Simulation summary

| Compound | Symmetry | Case | Functional | Result | experimental value |
|---|---|---|---|---|---|
| Zr₃BeSi₃ | Imm2 | - | DFT-r2SCAN | density 5.32 g/cm³; energy relative to competing phases 46 meV atom⁻¹; E_coh 5.83 eV atom⁻¹; density of states at the Fermi level 0.20 per eV per atom | - |
| ScFeAs | Pnma | - | DFT-r2SCAN | theoretical band gap Eg 0.0 eV | - |
| MnCoSi | P6̄2m | transition: Curie | r²SCAN linear response, Monte Carlo | Curie temperature from linear-response exchange parameters 1131 K | - |
| K8Ni2Mo3O16 | P-1 | - | r²SCAN+U | E_f -1.9 eV atom⁻¹ | - |
| ThZr₂O₆ | C2/c | - | DFT-r2SCAN | magnetization M 0.0 μB/atom | - |
| Cs2CuAuS2 | C2/m | - | DFT-r2SCAN | density 4.96 g/cm³; energy relative to competing phases 26 meV atom⁻¹; E_coh 3.32 eV atom⁻¹ | - |
| Sr₂InMoO₆ | P2₁/c | - | r²SCAN+U | magnetization M 0.1 μB/atom | - |
| La₂Co₃O₂Se₄ | P4̄m2 | transition: Néel | r²SCAN fit to orders, Monte Carlo | Néel temperature TN from a fit to the energies of magnetic orderings 193 K | - |
| CsLiMn2As2 | P4/nmm | - | r²SCAN+rVV10 | highest magnetic moment on any atom 4.04 μB; net magnetization 0.00 T; E(lowest non-FM order) − E(FM) -416 meV per magnetic atom | - |
| CaIn₂P₂ | P6₃/mmc | - | DD-r²SCANH with spin-orbit coupling | excess of the smallest direct bandgap over the fundamental bandgap at the DD-r2SCANH level 0.20 eV | - |
| double perovskite Sr₂InReO₆ | - | - | DFT-r2SCAN | density 7.20 g/cm³; energy relative to competing phases 37 meV atom⁻¹; E_coh 5.45 eV atom⁻¹ | - |
| Ag₃Au₅Se₄ | P1̄ | - | r²SCAN+rVV10 | magnetization M 0.0 μB/atom | - |
| FePtO₄ | P2/c | - | DFT-r2SCAN | E_f -1.0 eV atom⁻¹ | - |
| LiCaVO4 | Imma | - | r²SCAN+U | V/N 12 Å3/atom | - |
| CaFe₂AsP | P4/mmm | - | DFT-r2SCAN | highest magnetic moment on any atom 2.55 μB; net magnetization 0.00 T; magnitude of the spin polarisation P at the Fermi energy 0.0 %; E(lowest non-FM order) − E(FM) -94 meV per magnetic atom | - |
| BeMn₂O₄ | P2₁/c | - | r²SCAN+U | magnetization M 0.0 μB/atom | - |
| CoFe4GaO8 | P2/m | - | r²SCAN+U | density 5.31 g/cm³; energy relative to competing phases 21 meV atom⁻¹ | - |
| ScAlP2 | I-42d | - | r²SCANh | theoretical smallest valence-to-conduction band separation at the same k-point 2.40 eV; density 2.40 g/cm³; energy relative to competing phases 329 meV atom⁻¹ | - |
| Mo₃Pt | P6₃/mmc | - | DFT-r2SCAN | magnetization M 0.0 μB/atom | - |
| Ca₂PF | P2₁/c | - | DFT-r2SCAN | density 2.64 g/cm³; energy relative to competing phases 10 meV atom⁻¹; E_coh 4.53 eV atom⁻¹ | - |
| W₄CrGaB₂ | I4/mcm | without spin polarization | DFT-r2SCAN | density 14.85 g/cm³; E_coh 6.50 eV atom⁻¹; density of states at the Fermi level 0.56 per eV per atom | - |
| TlAsO₃ | P3̄1c | - | r²SCAN+rVV10 | E_f -1.3 eV atom⁻¹ | - |
| SrRu₂Si₂ | I4/mmm | - | DFT-r2SCAN | V/N 18 Å3/atom | - |
| CsUS3 | Pm-3m | - | r²SCAN+rVV10 | highest magnetic moment on any atom 1.22 μB; net magnetization 0.00 T | - |
| AgBiSe₂ | P6₃mc | - | r²SCAN+rVV10 | V/N 25 Å3/atom | AgBiSe2 (R-3m): volume 24.77 Å³/atom (diffraction) |
| Na₂AgBi | F4̄3m | without spin polarization | DFT-r2SCAN | E_f -0.3 eV atom⁻¹ | - |
| EuPdZn | Pnma | - | DFT-r2SCAN | modulus of rigidity 22 GPa; E 60 GPa | - |
| Pb₂MgF₆ | I4/mmm | - | PBE0 | theoretical smallest valence-to-conduction band separation at the same k-point 6.94 eV; density 7.44 g/cm³; energy relative to competing phases 27 meV atom⁻¹ | - |
| LuPdN | P4/mmm | - | DFT-PBE | V/N 15 Å3/atom | - |
| BaTl₂ | Imma | - | DFT-r2SCAN | magnetization M 0.0 μB/atom | - |
| KCo₂O₄ | P2₁/m | - | DFT-r2SCAN | E_f -1.5 eV atom⁻¹ | - |
| K₃MoF₆ | Fm3̄m | - | DFT-HSE06 | theoretical band gap Eg 3.5 eV | - |